First-principles data

LiMg6GaO8 (P4/mmm); PBE; computed band gap 2.67 eV
tetragonal ordered W0.5Mo0.5O3 (P4mm, tetragonal); HSE06@PBE; computed band gap 1.81 eV
orthorhombic ordered Sr0.25Ca0.75Si2 (C222, orthorhombic); r²SCAN+D4; computed band gap 0.00 eV
cubic Cu3N (Pm-3m, cubic), -2.4% [001] uniaxial strain; AM05; computed band gap 0.16 eV; vs measured: unstrained Cu3N (Pm-3m): band gap 1.75 eV
tetragonal SnZnAg2S4 (I-42m, tetragonal); HSE06; computed band gap 1.21 eV
matlockite (PbFCl); GW (G0W0 from PBE); computed band gap 4.78 eV; vs measured: band gap 5.2 eV (single crystal, reflection spectroscopy)
orthorhombic ordered Mg0.4Cd0.2Zn0.4Te (Imm2, orthorhombic), (010) biaxial strain, ε = -1.5%; LDA; computed band gap 1.36 eV
trigonal GeBi2In2S7 (P-3m1, trigonal); LDA; computed band gap 0.37 eV
anatase HfO2 (I41/amd); HSE06@PBE; computed band gap 6.29 eV; vs measured: HfO2 (phase not stated): band gap 6.0 eV
cubic WO3 (Pm-3m, cubic), ε = -3% along [110], all other strain components zero; GW (G0W0 from PBE); computed band gap 1.09 eV; vs measured: unstrained WO3 (monoclinic): band gap 2.6 eV (approximate value)
tetragonal ordered HfGe0.5Si0.5O4 (I-4, tetragonal), (110) biaxial strain, ε = -1.5%; PBE; computed band gap 4.43 eV
tetragonal PbS2 (I4/mcm, tetragonal), (100) biaxial strain, ε = +0.5%; PBEsol; computed band gap 0.00 eV
trigonal ordered CuIn0.5Al0.5O2 (P-3m1, trigonal), keeping the Cu2GaAlO4 lattice; HSE06; computed band gap 2.17 eV
tetragonal InLi5P (P4/mmm, tetragonal); PBEsol; computed band gap 0.00 eV
orthorhombic TiNa4P2O9 (Cmme, orthorhombic); HSEsol; computed band gap 4.51 eV
monoclinic ordered Si0.5Ge0.5 (Cm, monoclinic); r²SCAN; computed band gap 0.72 eV; vs measured: Si0.5Ge0.5 (alloy, amorphous): optical gap 1.45 eV (film, hydrogenated a-Si,Ge:H, about 50 at.% Ge, glow discharge, Tauc plot)